Calculated properties

formula; space group; system; functional; calculated energy gap [eV]; experiment
WRuNiSi3; R3m; -; PBEsol+DMFT; 0.00; -
LaPd; P21/m; -; HSEsol; 0.00; -
Sc3RhGa2 (110) surface; P4/mmm; 4.6 Å thick layer; HSE06 hybrid DFT; 0.00; -
Fr5AuBr4; I4/mmm; (100) surface, 7.8 Å film; HISS; 2.50; -
Rb2SrSn2Se4; C2/m; -; HSE06 hybrid DFT; 1.18; -
Ca2Ag; I4/mcm; -; OFR2; 0.00; -
ThCu2P2 (11-20) surface; P-3m1; 4.0 Å thick layer; HSE12s; 0.98; -
Fe8Sn; I4/mmm; -; HSE06 hybrid DFT; 0.00; -
Ca5Pd4Ag; P4/mmm; (101) surface, 13.7 Å film; r2SCAN+D3(BJ)-ATM; 0.00; -
HgGa4P4Se; R3m; -; r2SCAN+SOC; 1.10; -
Pb3S2Te; C2/m; -; HSE06 hybrid DFT; 0.71; -
Cu2MoSe4; P-42m; -; HSE06 hybrid DFT; 1.38; -
Au5AgZn4; P4/mmm; -; DFT-LDA; 0.00; -
Nb6Ru7; R-3m; -; HSE06 hybrid DFT; 0.00; -
orthorhombic perovskite SrNbO3 (100) surface; -; 5.7 Å thick layer; HSE06 hybrid DFT; 0.00; -
Pt2ZnSi2 (110) surface; C2/m; 8.2 Å thick layer; HSE06 hybrid DFT; 0.00; -
cadmium metastannate (100) surface; Pnma; 11.2 Å thick layer; HSE03; 2.22; bulk CdSnO3 (Pnma): optical gap 3.0 eV (at an unstated temperature)
AuAg8 (110) surface; I4/mmm; 12.2 Å thick layer; HSE06 hybrid DFT; 0.00; -
Ca3Mg2In2; -; thin (001)-oriented layer, approximately 10 Å thick, indexed in the unit cell of the ordered structure; vdW-DF2; 0.00; -
GaAl2As3; Pmn21; (100) surface, 6.0 Å film; r2SCAN+SOC; 0.61; -
Cu2Al (001) surface; Cmcm; 6.4 Å thick layer; DFT (PBEsol); 0.00; -
Ti2Ni2Al (100) surface; P4/mbm; 13.4 Å thick layer; MS-B86bl; 0.00; -
CsSnSb; C2/m; -; BLYP; 0.00; -
Ta8Mo; I4/mmm; (110) surface, 13.9 Å film; HSE06 hybrid DFT; 0.00; -